First-principles data

With r2SCAN+rVV10, we obtain for RbPb$_2$NpCl$_8$ in Pmmm a volume of 28.7 Å³/atom. With r²SCAN, we obtain for Ca$_2$Au$_3$Ga$_4$Sb in P-4m2 a volume of 21.2 Å³/atom. Calculations on HfPd6Cu5 in Cmmm with r²SCAN yield a volume of 13.9 Å³/atom. Calculations on Y$_6$SbO$_{12}$ in R-3 with r²SCAN yield a volume of 13.6 Å³/atom. Calculations on Pd$_3$AuB in Pm-3m with r²SCAN yield a volume of 14.4 Å³/atom. Calculations on CeTcIrSi2 in I-4m2 with r²SCAN yield a volume of 17.4 Å³/atom. With r2SCAN+U+rVV10, we obtain for K$_3$Ti$_2$Cl$_9$ in Cmc2$_1$ a volume of 25.9 Å³/atom. Calculations on VAu$_3$Al in P-1 with r²SCAN yield a volume of 16.3 Å³/atom. With r²SCAN, we obtain for Chevrel-phase MgMo3Se4 in P-1 a volume of 20.9 Å³/atom. Calculations on TiTaCo$_2$ in Fm-3m with r²SCAN yield a volume of 13.9 Å³/atom. With r²SCAN, we obtain for LaCoSn$_3$ in I4mm a volume of 23.7 Å³/atom. Calculations on CrNi$_2$Pd in P4/mmm with r²SCAN yield a volume of 12.4 Å³/atom. Calculations on Ti3NiZn2 in P4/mmm with r²SCAN yield a volume of 14.8 Å³/atom. With r²SCAN, we obtain for Zr$_2$Co$_2$Au in P4/mbm a volume of 16.4 Å³/atom. Calculations on La$_2$Ir$_2$Si in C2/c with r²SCAN yield a volume of 21.7 Å³/atom. Calculations on Cs$_5$NpS$_6$ in C2/m with r2SCAN+rVV10 yield a volume of 35.6 Å³/atom. With r2SCAN+rVV10, we obtain for ZnIn$_2$Te$_3$S in P1 a volume of 31.0 Å³/atom. Experiment gives ScIr2 (Fd-3m) a volume of 16.53 Å³/atom (diffraction). Calculations on ScIr$_2$ in P6$_3$/mmc with r²SCAN yield a volume of 16.5 Å³/atom. With r2SCAN+U+rVV10, we obtain for Rb3Cu2VCl9 in P-3m1 a volume of 23.3 Å³/atom. With r²SCAN, we obtain for Y$_2$Sc$_2$Sn$_2$C in I4/mmm a volume of 23.1 Å³/atom. Calculations on RbPtAtO$_6$ in P312 with r²SCAN yield a volume of 17.6 Å³/atom. Calculations on La$_5$Sb$_2$NSe in P4/mmm with r2SCAN+rVV10 yield a volume of 29.6 Å³/atom. With r²SCAN, we obtain for Sc2(CN2)3 in C2/m a volume of 10.9 Å³/atom. With r2SCAN+rVV10, we obtain for Ca4AlN in Cmcm a volume of 25.9 Å³/atom. With r²SCAN, we obtain for Ba$_3$LaPu$_2$O$_9$ in C2/m a volume of 17.4 Å³/atom. Calculations on Ba$_2$Ta$_2$TeO$_{10}$ in Pbca with r²SCAN yield a volume of 15.1 Å³/atom. Calculations on Zr$_2$RhAl$_3$ in P6$_3$/mmc with r²SCAN yield a volume of 17.1 Å³/atom. With r²SCAN, we obtain for Sr$_3$Pt$_2$Au in Cmmm a volume of 25.5 Å³/atom. With r²SCAN, we obtain for Ir$_3$Au$_2$In$_8$ in Cmmm a volume of 20.8 Å³/atom. Calculations on La2Pd3Ga4Ge in P-4m2 with r²SCAN yield a volume of 19.8 Å³/atom. Calculations on Ba$_3$Pt$_3$Ga$_8$ in Immm with r²SCAN yield a volume of 22.7 Å³/atom. With r²SCAN, we obtain for Mg5Pd4Au in P4/mmm a volume of 16.1 Å³/atom.